With rev-vdW-DF2, we obtain for the neutral Se self-interstitial in W₃MoS₄Se₄ (P1, No. 1) (24-atom supercell) a computed widest band gap in the vicinity of the Fermi level of 0.281 eV and a computed energy gap between occupied and unoccupied states of 0.281 eV.
Calculations on BiSb₃SeTe₅ (Cm, No. 8) with HSE06+D3(BJ)-ATM yield a computed widest band gap in the vicinity of the Fermi level of 0.362 eV and a computed energy gap between occupied and unoccupied states of 0.362 eV.
Calculations on an Al dopant on a Cd site (site 2 of 2) in Cd₂Zn₄Se₃Te₃ (P3m1, No. 156) (16.7% Al doping) with PBEsol yield a computed widest band gap in the vicinity of the Fermi level of 0.291 eV and a computed energy gap between occupied and unoccupied states of 0.000 eV.
With PBEsol, we obtain for Cd₅Zn₂S₇ (R3m, No. 160) a computed widest band gap in the vicinity of the Fermi level of 1.099 eV and a computed energy gap between occupied and unoccupied states of 1.099 eV.
With r²SCANh, we obtain for Ge₉Si₁₁P (Cm, No. 8) (two dopants in close proximity) a computed widest band gap in the vicinity of the Fermi level of 0.780 eV and a computed energy gap between occupied and unoccupied states of 0.780 eV.
Calculations on a Ga dopant on a Sn site in 1T-SnS₂ (11.1% Ga doping, +1.6% biaxial strain in the (0001) plane) with PBE+D3(BJ) yield a computed widest band gap in the vicinity of the Fermi level of 0.806 eV and a computed energy gap between occupied and unoccupied states of 0.000 eV. Experiment gives undoped SnS2 (hexagonal, P-3m1) a band gap of 2.3 eV.
Calculations on a neutral vacancy on the Si sublattice (next to 1 Ge and 3 Si) in GeSi₃ (Amm2, No. 38) (32-atom supercell at +0.75% (112̄0) epitaxial strain) with HSE06@PBE yield a computed widest band gap in the vicinity of the Fermi level of 0.952 eV and a computed energy gap between occupied and unoccupied states of 0.952 eV.
With PBE, we obtain for a neutral Ca-on-Zn antisite in CaZnPI (R3m) (28-atom cell) a computed widest band gap in the vicinity of the Fermi level of 1.502 eV and a computed energy gap between occupied and unoccupied states of 1.502 eV.
Calculations on a neutral In-on-Al antisite in InAlO₃ (R32, No. 155) (40-atom supercell) with PBE0@PBE yield a computed widest band gap in the vicinity of the Fermi level of 4.544 eV and a computed energy gap between occupied and unoccupied states of 4.544 eV.
With r²SCAN, we obtain for a Zn dopant on a Ga site (next to 2 As and 2 P) in Ga₄P₃As (Amm2, No. 38) (site fraction 1/16) a computed widest band gap in the vicinity of the Fermi level of 1.467 eV and a computed energy gap between occupied and unoccupied states of 0.000 eV. Experimentally, GaP0.75As0.25 (alloy, F-43m) has a band gap of 2.12 eV (300 K, indirect, single-crystal epitaxial film, optical measurement).
With PBEsol, we obtain for a neutral vacancy on the Si sublattice in ZrSiO₄ (Imm2, No. 44) (36-atom supercell) a computed widest band gap in the vicinity of the Fermi level of 2.553 eV and a computed energy gap between occupied and unoccupied states of 2.553 eV. As measured, undoped ZrSiO4 (body-centred tetragonal, I41/amd) has a band gap of 6.5 eV (approximate experimental value).
Calculations on a Sn dopant on an Al site (site 1 of 2) in InAl₂As₃ (P3m1, No. 156) (biaxially strained by -1% in the (0001) plane ({111} in cubic notation), substituted fraction 1/8) with AM05 yield a computed widest band gap in the vicinity of the Fermi level of 0.377 eV and a computed energy gap between occupied and unoccupied states of 0.000 eV.
With rev-vdW-DF2, we obtain for 2H-MoSe₂ a computed widest band gap in the vicinity of the Fermi level of 0.804 eV and a computed energy gap between occupied and unoccupied states of 0.804 eV. In experiments on it, the band gap is 1.11 eV.
Calculations on a Re dopant on a Mo site (site 2 of 2) in WMoS₂Se₂ (Pm, No. 6) (12.5% Re doping) with r²SCAN+D3(BJ) yield a computed widest band gap in the vicinity of the Fermi level of 0.785 eV and a computed energy gap between occupied and unoccupied states of 0.000 eV. In experiments on WMoS2Se2 (alloy, P63/mmc), the optical gap is 1.74 eV (nanostructure, UV-Vis absorbance).
Calculations on InScZnO₄ (R3m, No. 160) with r²SCANh yield a computed widest band gap in the vicinity of the Fermi level of 3.216 eV and a computed energy gap between occupied and unoccupied states of 3.216 eV.
With HSE06, we obtain for Cu₂AlGaO₄ (P3̄m1, No. 164) a computed widest band gap in the vicinity of the Fermi level of 2.796 eV and a computed energy gap between occupied and unoccupied states of 2.796 eV. Measurements on CuAl0.5Ga0.5O2 (alloy, R-3m) find a band gap of 2.84 eV (optical absorption).
With HSE06, we obtain for InGa₃S₄ (P3m1, No. 156) a computed widest band gap in the vicinity of the Fermi level of 2.214 eV and a computed energy gap between occupied and unoccupied states of 2.214 eV.
With SCAN, we obtain for Te substituting for As in zinc-blende GaAs (F-43m) (1 in 16) a computed widest band gap in the vicinity of the Fermi level of 0.547 eV and a computed energy gap between occupied and unoccupied states of 0.000 eV. Experimentally, undoped GaAs (F-43m) has a band gap of 1.4 eV (300 K).
Calculations on a Cl dopant on an O site in anatase-type ZrO₂ (site fraction 1/20) with PBEsol yield a computed widest band gap in the vicinity of the Fermi level of 3.760 eV and a computed energy gap between occupied and unoccupied states of 0.000 eV. When undoped ZrO2 (phase not stated) is measured, the band gap is 5.83 eV.
Calculations on a neutral Hf interstitial in Sc4HfZrO10 (Pm) (32-atom cell) with PBEsol yield a computed widest band gap in the vicinity of the Fermi level of 2.504 eV and a computed energy gap between occupied and unoccupied states of 0.000 eV.
Calculations on HfTi3O8 (Immm) with mBJ yield a computed widest band gap in the vicinity of the Fermi level of 2.784 eV and a computed energy gap between occupied and unoccupied states of 2.784 eV.
Calculations on SnSi₅Ge₆ (Pm, No. 6) with PBE yield a computed widest band gap in the vicinity of the Fermi level of 0.245 eV and a computed energy gap between occupied and unoccupied states of 0.245 eV.
Calculations on a neutral vacancy on the O sublattice (3-fold site) in Hf₂ZrTiO₈ (I4̄2m, No. 121) (24-atom supercell) with PBE yield a computed widest band gap in the vicinity of the Fermi level of 2.284 eV and a computed energy gap between occupied and unoccupied states of 0.615 eV.
With LDA, we obtain for Na2MoO4 (Fd-3m) a computed widest band gap in the vicinity of the Fermi level of 4.417 eV and a computed energy gap between occupied and unoccupied states of 4.417 eV. In experiments on it, the optical gap is 4.57 eV (absorption edge from [F(R)hv]^2 plot, UV-Vis diffuse reflectance).